{"formula": "rhombohedral CsScTe2(10-14)", "sg": "R-3m", "xc": "DFT-r2SCAN", "surface energy [J/m²]": 0.21}
{"formula": "chalcopyrite silver aluminium telluride", "xc": "DFT-HSE06", "computed least direct gap [eV]": 2.12, "computed band gap with spin-orbit coupling [eV]": 1.91, "experiment": "band gap = 2.27 eV (chalcopyrite, direct), band gap = 2.27 eV"}
{"formula": "monoclinic lithium permanganate (LiMnO4)", "sg": "C2/m", "xc": "r2SCAN+rVV10", "formation energy [eV per atom]": -1.50}
{"formula": "tetragonal TaW2Mo2(105)", "sg": "I4/mmm", "xc": "DFT-r2SCAN", "surface energy [J/m²]": 3.26}
{"formula": "tetragonal BeGa2Se4(103)", "sg": "I-4", "xc": "r2SCAN+rVV10", "surface energy [J/m²]": 0.70}
{"formula": "Cs2TlBiS3", "sg": "P-1", "xc": "r2SCAN+rVV10", "formation energy [eV per atom]": -0.88}
{"formula": "orthorhombic MnInCrS4", "sg": "Imma", "xc": "DFT-r2SCAN", "formation energy [eV per atom]": -0.98}
{"formula": "triclinic SnTa2O6", "sg": "P-1", "xc": "DFT-r2SCAN", "volume [Å³ per atom]": 16.1, "experiment": "SnTa2O6 (Cc): volume = 12.85 Å³/atom (diffraction)"}
{"formula": "Zr2Be2I", "sg": "P63/mmc", "xc": "DFT-r2SCAN", "volume [Å³ per atom]": 18.1}
{"formula": "tetragonal CuMg28MnO32", "sg": "P4/mmm", "xc": "r2SCAN+U", "formation energy [eV per atom]": -2.86}
{"formula": "Hf3AsN3", "sg": "P-31m", "case": "(0001) surface", "xc": "DFT-r2SCAN", "surface energy [J/m²]": 0.99}
{"formula": "orthorhombic ScTaW2C4", "sg": "Pnma", "xc": "DFT-r2SCAN", "shear modulus [GPa]": 230, "Young's modulus [GPa]": 557}
{"formula": "Heusler Co2NbAl(110)", "xc": "DFT-r2SCAN", "work function [eV]": 4.44}
{"formula": "tetragonal MnAl2SnN4", "sg": "I-4", "xc": "DFT-HSE06", "computed band gap [eV]": 2.15}
{"formula": "monoclinic Al(TeO3)(OH)", "sg": "P21/m", "xc": "DFT-HSE06", "computed least direct gap [eV]": 4.61}
{"formula": "orthorhombic TiGe2O6", "sg": "Pbcn", "xc": "DFT-r2SCAN", "volume [Å³ per atom]": 9.5}